* Nb2Se3 in P21/m, (100) in-plane biaxial strain of +1.2%: GFN1-xTB (tight binding) cell volume per atom 18.4 Å^3/atom [measured: unstrained Nb2Se3 (P21/m): volume = 20.02 Å³/atom (diffraction)]
* inverse Heusler CoGeMn2, (001) in-plane biaxial strain of -1.5%: GGA-PBEsol theoretical density 8.978 g cm⁻³, mean NN distance 2.439 angstrom, shortest Co nearest-neighbour distance 2.439 angstrom, maximum first-shell Co–neighbour separation r_max 2.439 angstrom, εzz (z normal to the (001) plane) 2.170 %
* C2H4N2O2 in P21/c, under an applied pressure of 1.5 GPa: rVV10 cell volume per atom 8.3 Å^3/atom [measured: C2H4N2O2 (P21/c) at ambient pressure: volume = 8.97 Å³/atom (100 K, diffraction)]
* chalcopyrite ZnSiAs2 in I-42d, +2.4% uniaxial strain along [001]: B3LYP computed E_gap 2.24 eV [measured: unstrained ZnSiAs2 (chalcopyrite, I-42d): band gap = 1.74 eV (300 K)]
* AuCaGeNaS4 in C2, (010) in-plane biaxial strain of -3%: GLLB-SC computed E_gap 3.19 eV
* Co2Mo2Nb3 in R-3m: GGA-PBEsol (remark: without LO-TO splitting) highest-frequency Γ mode without LO–TO splitting 256 cm-1
* CaH4K2 in I4/mmm: LDA (remark: doubtful: it includes the strain energy of another functional's geometry) heat of formation -0.44 eV per atom
* ordered CdSiP0.5As1.5 in Cm, P1 chemical order, 50% hetero-pairs: r²SCAN computed E_gap 0.00 eV
* FeNi4Pt in C2/m, strained +5.4% in shear between [001] and [010]: EAM (force field) strain energy per atom 11.22 meV/atom, shear component of the stress tensor 5.855 GPa
* C16H10O4S10 in P-1, under an applied pressure of 1 GPa: rev-vdW-DF2 cell volume per atom 12.5 Å^3/atom [measured: C16H10O4S10 (P-1) at ambient pressure: volume = 13.41 Å³/atom (110 K, diffraction)]
* Mg5Ni3O8 in R-3m, parallel spin configuration: PBEsol+SOC maximum local spin moment 1.527 μ_B, highest atom-resolved orbital moment mL in absolute value 0.135 μ_B
* CdLi2S2Se2Si in Pm: r²SCAN hole effective mass (harmonic mean over directions) 0.840 m₀, median of the optical transition energies 6.715 eV, E − E(Fmm2 ordering) 1.243 meV/atom
* InNSr in P4/nmm: LDA computed E_gap 0.00 eV
* MoCr2InB4 in Pmmm: GGA-PBEsol cell volume per atom 9.9 Å^3/atom
* ordered Ba0.5Sr0.5HgSb in P-3m1, under an applied pressure of 6 GPa: r²SCAN relative volume change -12.67 %
* ZrCrPt6 in P4/mmm: r²SCAN mean density of states in a window of roughly ±0.2 eV centred on EF 0.865 states/eV per atom, spin polarization P close to the Fermi level 38.08 %, maximum local spin moment 3.473 μ_B
* RbK2Yb3S6 in C2/m: r²SCAN (remark: doubtful: a missing or small moment may come from starting with too little spin, or none) mean density of states in a window of roughly ±0.4 eV centred on EF 2.635 states/eV per atom
* monoclinic Cu2GeS3 in Cc: r²SCAN cell volume per atom 18.3 Å^3/atom
* PdS6Ta2 in C2/m, (001) in-plane biaxial strain of +1.5%: r2SCAN+D3(BJ) cell volume per atom 19.9 Å^3/atom [measured: unstrained PdS6Ta2 (C2/m): volume = 19.25 Å³/atom (diffraction)]
* S3SeVZr in Pm: vdW-DF computed E_gap 0.00 eV
* SrZnSn2 in Cmcm: r²SCAN cell volume per atom 27.4 Å^3/atom
* GePt3 in I4/mcm, under an applied pressure of 6 GPa: LDA (remark: doubtful: the average over energy may be far from the value at the Fermi level itself, and can even change the other way) mean density of states in a window of roughly ±0.2 eV centred on EF 0.253 states/eV per atom
* Co6Pt3Rh in P3m1: MACE-MPA-0 (machine-learned potential) K0 223 GPa
* ordered ScSi0.25Ge0.75 in Cm, ordered, space group Imm2: r²SCAN computed E_gap 0.00 eV
* HfLa2MgO6 in R-3: TM heat of formation -3.49 eV per atom
* Cl6MgTi in P3: HISS electron band mass 3.87 m₀
* Mn5Ga in Cmmm, +1% biaxial strain in the (001) plane: GGA-PBEsol net magnetic moment μ 0.57 μB/atom
* ordered Ba0.25Sr0.75ZrO3 in P-42m, (001) in-plane biaxial strain of +0.5%: r²SCAN strain energy per atom 0.702 meV/atom, average in-plane normal stress (+ tensile, − compressive) 1.492 GPa
* C4TaTi3 in Pm-3m: PET-MAD-S 1.6 (machine-learned potential) heat of formation -1.02 eV per atom
* Ir2Pb in Pnma: N12 heat of formation 0.47 eV per atom
* Au2Ga2LaMg2 in R-3m, at the lattice parameters of Mg2HfAu2Ga2: LDA mean density of states in a window of roughly ±0.2 eV centred on EF 0.565 states/eV per atom
* AlIrTaTc in P4/nmm: HSE (remark: doubtful) mean density of states in a window of roughly ±0.4 eV centred on EF 0.189 states/eV per atom